Q: What does GFN1-xTB (tight binding) give for ordered In₀.₅Al₀.₅P (space group P-4m2) (-0.5% uniaxial strain along [110])?
A: The mean atomic volume is 23.7 Å^3/atom.

Q: What does PBEsol give for ordered PbHf₀.₅Zr₀.₅O₃ (space group P4/mmm) (at 4 GPa) (remark: doubtful)?
A: The CBM effective mass is 0.26 m_0.

Task: estimate the PBEsol result for NbTiSi4 (space group Amm2).
Answer: mean atomic volume 14.3 Å^3/atom

Q: What does vdW-DF give for CdH₂Li (space group P4/mmm) (remark: without LO-TO splitting)?
A: The ω_max(Γ) is 1150 cm^-1.

Task: estimate the CHGNet 0.3.0 (machine-learned potential) result for CaNi₄O₈ (space group R-3m) (-3.6% biaxial strain in the (0001) plane).
Answer: strain-induced change in total energy 14.34 meV/atom and mean biaxial stress (tension positive) -5.837 GPa

Q: What does PBE give for ordered Mg₀.₂₅Cd₀.₂₅Zn₀.₅S (space group P3m1) (-3% uniaxial strain along [0001], other dimensions held)?
A: The CBM effective mass is 0.18 m_0.

Q: What does HSEsol give for tetragonal perovskite BaO₃Ti (+2.4% biaxial strain in the (100) plane, other dimensions held)?
A: The calculated band-gap energy is 3.20 eV.
Experimentally, unstrained BaO3Ti (P4mm) has a band gap of 3.1 eV (bulk).

Task: estimate the r2SCAN+rVV10 result for H₂NiO₂ (space group C2/m).
Answer: max. Γ phonon freq. (computed cell) 3746 cm^-1 and maximum site-projected spin moment 1.673 μB
In experiments on H2NiO2 (beta, brucite type, P-3m1), the ordered moment is 2 μB (powder, for Ni, neutron diffraction).

Q: What does r²SCAN give for CuLaO₃ (space group Pm-3m) (started as Pm-3m)?
A: The electronic DOS in a window of about ±0.2 eV centered on the Fermi energy is 0.220 states/eV per atom and the energy relative to the R-3c phase is 16.77 meV/atom.

Q: What does SevenNet-l3i5 (machine-learned potential) give for S₂ScTa (space group P-3m1) (+4.5% biaxial strain in the (11-20) plane, other dimensions held)?
A: The strain-induced change in total energy is 56.87 meV/atom and the mean biaxial stress (tension positive) is 10.88 GPa.

Task: estimate the PBE result for C₆Si₅Sn (space group P3m1) (+0.8% uniaxial strain along [0001]).
Answer: mean atomic volume 11.5 Å^3/atom

Task: estimate the LDA result for F₆NiPt (space group R-3) (-1.5% biaxial strain in the (0001) plane).
Answer: lattice strain perpendicular to the (0001) planes 1.489 %

Task: estimate the HSE06@PBE result for O₄SiZr (space group Cmmm).
Answer: calculated Eg^dir 3.427 eV

Q: What does PBE give for ClNV (space group Cmmm)?
A: The largest N–ligand distance in the first coordination shell is 1.972 Å.

Q: What does HSE06 give for a sheet of Al2SeS?
A: The ionization potential (IP) is 6.65 eV.

Task: estimate the SCAN result for CrO₉Re₂ (space group P4/mmm) (remark: doubtful: it includes the strain energy of another functional's geometry).
Answer: formation energy -1.56 eV/atom